First-principles data

We ran r2SCAN on arsenic on the sulfur site (As_S) in trigonal Sn2PtSSe5 (space group P3m1, #156) (1 of 4 replaced) (remark: doubtful: it includes the strain energy of another functional's geometry) and found that its substitution energy E_sub is 0.6 eV.

We ran PBEsol on a neutral Ru vacancy in WRu (space group P-6m2) (36-atom cell, Ru-rich) and found that its E_f is 3.2 eV.

We ran PBEsol on the (100) facet of monoclinic ZrTiGeSi3 (space group C2, #5) (t_film = 6.5 Å) and found that its specific surface energy is 1.8 J m⁻².

When ruthenium on the cobalt site (Ru_Co) (next to 9 Co and 3 Pd) in rhombohedral Co5Pd (space group R32, #155) (1 of 20 replaced) is calculated with PBEsol, the unit-cell edge length a is 4.390 Å, the length of lattice vector c is 12.19 Å, the average distance from the dopant site to its 12 nearest neighbors is 2.543 Å and the relative change in volume per atom is 1.383 %.

We ran PET-OMat-S (machine-learned potential) on monoclinic Be6Te5Se (space group Cm, #8) and found that its cell volume per atom is 22 Å³ per atom.

When the (110) facet of tetragonal SrZn2Ag (space group P4/mmm, #123) (t_film = 12.1 Å) is calculated with r2SCAN, the density of states within about 0.2 eV of the Fermi energy is 0.480 states/eV per atom.

When monoclinic Au2Ag5PdIn2 (space group Pm, #6) is calculated with PBEsol, the cell volume per atom is 18 Å³ per atom.

We ran r2SCAN on orthorhombic PbSiGeC (space group I212121, #24) (remark: doubtful: so small a gap may close between the k-points) and found that its calculated E_g is 0.0 eV.

When monoclinic Zr3WCoRuSi3 (space group Pm, #6) is calculated with PBEsol, the density of states within about 0.4 eV of the Fermi energy is 0.487 states/eV per atom and the mixing energy relative to Zr3WRu2Si3 and Zr3WCo2Si3 in the Amm2 structure is -0.023 meV/atom.

Experiment gives ZnP2O6 (C2/c) a volume of 11.31 Å³/atom (diffraction). We ran SevenNet-l3i5+D3(BJ) (machine-learned potential) on monoclinic ZnP2O6 (space group C2/c, #15) and found that its cell volume per atom is 12 Å³ per atom.

We ran r2SCAN on monoclinic In2AlGaP4 (space group Cm, #8) and found that its cell volume per atom is 23 Å³ per atom.

When a neutral vacant molybdenum site (Va_Mo) (site 1 of 2) in trigonal TaW2Mo2N5 (space group P3m1, #156) (40-atom simulation cell, with respect to the elemental phases) is calculated with r²SCAN+SOC (remark: doubtful: it includes the strain energy of another functional's geometry), the E_f is -0.9 eV.